PBE gives MgTm (Pm-3m) a volumetric mass density of 5.562 g/cm^3, a mean nearest-neighbor separation of 3.346 Å, a lattice constant a of 3.864 Å and a mean Mg-site bond distance (CN = 8) of 3.346 Å. Experiment gives MgTm (Pm-3m) a = 3.707 Å (diffraction). PBEsol predicts that Sc3AlN4 (C2/m) has a volumetric mass density of 4.313 g/cm^3, a mean nearest-neighbor separation of 2.157 Å, a lattice constant a of 10.24 Å, a lattice parameter b of 3.093 Å, a c lattice constant of 5.374 Å and a lattice parameter β (conventional cell) of 99.55 degrees.